DFT results

According to Stillinger-Weber (force field), Cd4HgSeTe4 [#82] (+1.2% [110] uniaxial strain) has an energy relative to the unstrained structure of 0.741 meV atom⁻¹ and a uniaxial stress (tension positive) of 0.612 GPa.
According to r²SCAN, MgZn2O3 [#139] (biaxially strained by +1.6% in the (001) plane, cell otherwise fixed) has an energy relative to the unstrained structure of 5.758 meV atom⁻¹ and a mean in-plane stress σ∥ (positive = tensile) of 5.814 GPa.
At the HSE06+D3(BJ) level, Eu2GaAl [R3m] shows a formation energy per atom of -0.34 eV/atom.
According to r²SCAN, ScGaF6 [R-3] has a V/N of 13.4 Å3/atom.
According to GGA-PBEsol, Be3Mg5S6Se2 [P3m1] has an elastic constant C13 of 40.87 GPa, an elastic constant C33 of 135.7 GPa, an elastic constant C44 of 12.60 GPa, an isotropic Poisson ratio (VRH) of 0.353, a longitudinal wave velocity of the polycrystalline aggregate of 5.939 km s⁻¹ and a polycrystalline shear wave velocity of 2.830 km s⁻¹.
According to HSE06, Ti5Zr [P-62m] (on the lattice of Ti5Ta) has a calculated VBM–CBM gap of 0.00 eV.
At the DD-PBE0 level, InAlPAs [#160] ((0001) in-plane biaxial strain of +3%) shows a calculated direct band gap of 1.311 eV.
At the r²SCAN level, Fe3PdB2 [#42] shows a V/N of 9.9 Å3/atom.
According to GGA-PBEsol, Ra2SrBr6 [#189] has a static dielectric constant κ of 10.3.
At the PET-OMat-S (machine-learned potential) level, CuAuHgSiSe4 [I-4] (remark: doubtful: the cell and its end members may not have kept one structure) shows a mixing energy relative to Cu2HgSiSe4 and Au2HgSiSe4 in the I-42m structure of 1.433 meV atom⁻¹.
At the MS-B86bl level, CuO [#131] (in the AgO lattice) shows a density of electronic states g(E) within roughly 0.2 eV on either side of the Fermi level of 0.619 states/eV per atom and a mean Fermi velocity ⟨vF⟩ of 2.779 10⁵ m/s.
At the r²SCAN level, IrRu [#221] shows a magnetic moment of 1.19 μ_B/atom.
At the r2SCAN+D3(BJ) level, Ti3S2Se4 [#156] ((0001) in-plane biaxial strain of +0.5%) shows a density of electronic states g(E) within roughly 0.2 eV on either side of the Fermi level of 0.192 states/eV per atom, an energy relative to the unstrained structure of 0.421 meV atom⁻¹ and a mean in-plane stress σ∥ (positive = tensile) of 0.721 GPa.
At the GGA-PBEsol level, KMgPCl6 [#149] ((10-10) in-plane biaxial strain of +3.6%) shows an energy relative to the unstrained structure of 5.915 meV atom⁻¹ and a mean in-plane stress σ∥ (positive = tensile) of 0.924 GPa.
At the BEEF-vdW level, TaSnPtS6 [#8] shows a calculated VBM–CBM gap of 0.00 eV.
At the optB86b-vdW level, Pt2CuGa [I4/mmm] shows a density of electronic states g(E) within roughly 0.2 eV on either side of the Fermi level of 0.253 states/eV per atom and a mean Fermi velocity ⟨vF⟩ of 9.591 10⁵ m/s.
At the EAM (force field) level, Ta4Pt3 [#191] shows a polycrystalline shear modulus in the Voigt-Reuss-Hill approximation of 48.91 GPa, a Young's modulus (Voigt–Reuss–Hill average) of 134.7 GPa, an elastic constant C11 of 264.0 GPa, an elastic constant C12 of 148.6 GPa, an elastic constant C13 of 133.8 GPa and an elastic constant C33 of 284.2 GPa.
At the SevenNet-l3i5 (machine-learned potential) level, Sc2ZnGeO6 [R3] shows a polycrystalline shear modulus in the Voigt-Reuss-Hill approximation of 65.72 GPa, a Young's modulus (Voigt–Reuss–Hill average) of 165.5 GPa, an elastic constant C11 of 284.2 GPa, an elastic constant C12 of 124.8 GPa, an elastic constant C13 of 55.30 GPa and an elastic constant C33 of 119.9 GPa.
According to rev-vdW-DF2, MAX-phase Sc2GaC has a formation energy per atom of -0.60 eV/atom.
According to RPA@r2SCAN, HfPtPd2 [#123] has a formation energy per atom of -1.00 eV/atom.
At the SevenNet-0 (machine-learned potential) level, Li3AsSe4 [#215] (remark: without LO-TO splitting) shows a maximum zone-center phonon frequency (no LO-TO splitting) of 290 cm-1.
When Ru (P63/mmc) is measured, the volume is 13.55 Å³/atom (diffraction). At the GFN1-xTB (tight binding) level, hcp Ru [#194] shows a V/N of 14.1 Å3/atom.
According to GGA-PBEsol, Ga7NAs6 [#146] (remark: doubtful: the gap is so narrow that the bands may be inverted) has a hole eff. mass (directional harmonic avg.) of 0.056 m0.
Experimentally, unstrained BaNb2O6 (C2221) has a band gap of 3.77 eV (powder, diffuse reflectance). According to evGW0@PBEsol, BaNb2O6 [#12] (-0.8% [001] uniaxial strain) has a calculated VBM–CBM gap of 5.85 eV.
At the r²SCAN level, Ca3BSbO3 [#194] shows a V/N of 18.2 Å3/atom.
At the vdW-DF2 level, KGaC2O6 [#148] (in the KAlC2O6 lattice) shows a calculated direct band gap of 4.249 eV.
At the GGA-PBEsol level, Ti4Ta3VMn2 [#38] shows a theoretical density of 9.906 g/cm3, an average distance from each atom to its closest neighbor of 2.640 Å, an a-axis length of 4.261 Å, a b lattice parameter of 4.262 Å, a unit cell dimension c of 16.53 Å and an average distance between V and its 14 nearest neighbours of 2.938 Å.
At the GGA-PBEsol level, Cd2Sn2NAs3 [#5] shows a formation energy per atom of 0.03 eV/atom.
At the r²SCAN level, AgIn2PSe2 [#119] ((001) in-plane biaxial strain of -0.5%) shows a V/N of 27.2 Å3/atom.
According to HSE12s, MnWF6 [#148] has a magnetic moment of 0.38 μ_B/atom.
At the HSE06 level, chalcopyrite AgGaS2 shows a lowest optical-branch frequency at the BZ center (negative for an imaginary mode) of 40.52 cm-1.
At the vdW-DF-C09 level, SrZn3O4 [#221] shows a formation energy per atom of -1.69 eV/atom.